* HfTi6N7 (I4/mmm): DFT (r2SCAN) volume 10 Å^3/atom
* triclinic RbKAs2F12 (P-1): PET-MAD-S 1.6 (machine-learned potential) volume 14 Å^3/atom
* zinc-blende GaAs (F-43m): DFT-PBEsol volume 23 Å^3/atom; vs experiment: volume 22.59 Å³/atom (diffraction)
* trigonal ScCu2GaO4 (P-3m1), under 3 GPa: MACE-MPA-0+D3(BJ) (machine-learned potential) volume 12 Å^3/atom
* Ba2ZnGe2O7 (P-421m): PET-MAD-S 1.6 (machine-learned potential) volume 16 Å^3/atom
* Ba2SnTiO6 (P4/mmm), started as P4/mmm: DFT-PBE volume 14 Å^3/atom
* trigonal Tl3As5O9 (P31m): DFT-PBE volume 22 Å^3/atom
* monoclinic SnGe3O4 (Pm): rev-vdW-DF2 volume 17 Å^3/atom
* tetragonal Ag6InSi (P4/mmm), (001) biaxial strain, ε = +1.5%: DFT-PBEsol volume 17 Å^3/atom
* rock salt carborundum (Fm-3m): PW91 volume 8 Å^3/atom; vs experiment: SiC (R3m): volume 10.35 Å³/atom (diffraction)
* Ba2LaTaO6 (R-3): DFT-PBEsol volume 16 Å^3/atom
* tetragonal CaSi2 (calcium disilicide) (I41/amd): DFT-PBEsol volume 20 Å^3/atom; vs experiment: CaSi2 (P-3m1): volume 22.25 Å³/atom (diffraction)
* L12 Pt3Sn (Pm-3m): MS2 volume 16 Å^3/atom; vs experiment: volume 16.00 Å³/atom (diffraction)
* trigonal Cu2SSe (P3m1): SevenNet-0 (machine-learned potential) volume 18 Å^3/atom
* orthorhombic TiNb3N2 (Imm2): PET-OMat-S (machine-learned potential) volume 14 Å^3/atom
* monoclinic TaNb2P3 (P2/m): DFT (r2SCAN) volume 16 Å^3/atom
* orthorhombic Cu6AlSn (Pmm2), +3% strain applied along the [001] axis: SevenNet-0 (machine-learned potential) volume 14 Å^3/atom
* hexagonal W3MoS8 (P-6m2), under 4 GPa: PBE+D3(BJ) volume 16 Å^3/atom
* rhombohedral InGaPAs (R3m): DFT-PBE volume 25 Å^3/atom
* tetragonal GeTiO3 (P4mm): DFT-PBEsol volume 12 Å^3/atom
* tetragonal Mg3Cd3Sb4 (P-42m), under 3 GPa: DFT-PBE volume 29 Å^3/atom
* orthorhombic CeSi (cerium monosilicide) (Pnma), -1% strain applied along the [010] axis: DFT-PBE volume 23 Å^3/atom; vs experiment: unstrained CeSi (Pnma): volume 24.42 Å³/atom (diffraction)
* monoclinic In4PAs2Sb (Pm), -3% strain applied along the [010] axis: MACE-MPA-0 (machine-learned potential) volume 30 Å^3/atom
* quartz (silicon(IV) oxide) (P3221): MACE-MPA-0 (machine-learned potential) volume 13 Å^3/atom; vs experiment: volume 12.56 Å³/atom (298 K, diffraction)